DFT results

(112̄0) In₃NPSb surface (No. 156), 4.0 Å film | r²SCAN | ionization energy 5.3 eV
(100) In₂O₃ surface (No. 12), 17.4 Å film | r2SCAN+D3(BJ) | ionization energy 6.5 eV [experimental value: In2O3 (Ia-3): ionisation energy = 8.15 eV]
InTe (P63/mmc), sheet, 1 layer | PBEsol+D3 | ionization energy 5.3 eV
(112̄0) InAlNSb surface (No. 156), 3.9 Å film | WC | ionization energy 5.0 eV
(101̄0) ordered Ge₀.₇₅Si₀.₂₅ surface (No. 186), 10.3 Å film, hydrogen-capped | GGA-PBEsol | ionization energy 4.4 eV
wurtzite GaP (P63mc), (10-10) surface, 16.6 Å film | PBEsol+SOC | ionization energy 5.2 eV [experimental value: GaP (F-43m): ionisation energy = 6 eV (approximate)]
InI, (010) surface slab, about 12 Å thick, with Tl for the outermost In | HSE06@PBE | ionization energy 4.4 eV
(101̄0) ZnO surface, 8.4 Å film | PBE+D4 | ionization energy 5.8 eV [experimental value: ionisation energy = 7.82 eV ((10-10) face)]
Sb₂Se₂Te (No. 160), free-standing 2D crystal, 2 layers | r2SCAN+rVV10 (remark: doubtful) | ionization energy 5.6 eV
ordered Sn₀.₅Ge₀.₅F₂ (No. 4), free-standing 2D crystal, 2 layers | rVV10 | ionization energy 6.4 eV
BN, sheet | SCAN | ionization energy 6.0 eV
SnGe3 (R3m), (11-20) surface, 6.4 Å film, hydrogen-capped | r2SCAN+rVV10 | ionization energy 4.8 eV